First-principles data

With r2SCAN+rVV10, we obtain for orthorhombic CaMnO3 a volume of 10.2 Å³ per atom. Calculations on Ni3O4 (Cmmm) (double counting: following, kelvin: 600) with PBEsol+DMFT at 600 K, paramagnetic yield a paramagnet's gap by DMFT of 0.5 eV, a paramagnet's largest lasting local moment along one axis by DMFT of 1.9 μB and a largest instantaneous local moment along one axis by DMFT of 1.90 μB. Calculations on Mn3Rh3S8 (R-3m) with r2SCAN+rVV10 yield a volume of 17.8 Å³ per atom. With DFT-r2SCAN, we obtain for Bi2SiO5 (P-1) a formation energy of -1.98 eV per atom. With r2SCAN+rVV10, we obtain for Li2SiTeO6 (R3) a shear modulus of 51 GPa and a Young's modulus of 133 GPa. Calculations on CsScTe2 (I-42d) with r2SCANh yield a magnetic moment of 0.00 μB per atom. Calculations on CaEuNH (R-3m) with DFT-PBEsol yield an energy to lift an f electron into the empty bands, in the Hubbard-I limit of 0.4 eV. With vdW-DF3-opt2, we obtain for LiDyS2 (R-3m) a formation energy of -1.93 eV per atom. With DFT-HSE06, we obtain for Pb2MgF6 (P42/mnm) a volume of 16.9 Å³ per atom. Calculations on KPbSb (P63mc) with DFT-r2SCAN yield a theoretical band gap of 0.54 eV. Calculations on Fe3Ti3O10 (Cm) with r2SCAN+U yield a formation energy of -2.56 eV per atom. Calculations on Li2CuGaP2 (I-42d) with DFT-r2SCAN yield a theoretical band gap of 1.14 eV. Calculations on BaAgAl2Sn (P4/nmm) with r2SCAN+rVV10 yield a formation energy of -0.35 eV per atom. Calculations on ThPd2Ga (Pnma) with DFT-r2SCAN yield a volume of 19.5 Å³ per atom. With DFT-HSE06, we obtain for KFe2OF5 (P4/mmm) a band gap by HSE06 of 4.64 eV. With a Pourbaix diagram (r2SCAN+U, with tabulated energies of ions and oxides), we obtain for MnNbO4 (I41md) a largest share of its atoms other than O and H that dissolve or leave as gas at pH 0 from 1.23 to 1.8 V of 50 %, a volume of the solids with oxygen that it turns into where it is least stable at pH 0 from 1.23 to 1.8 V, over its own of 0.6 and a largest driving force to decompose in water at pH 0 from 1.23 to 1.8 V of 0.26 eV per atom.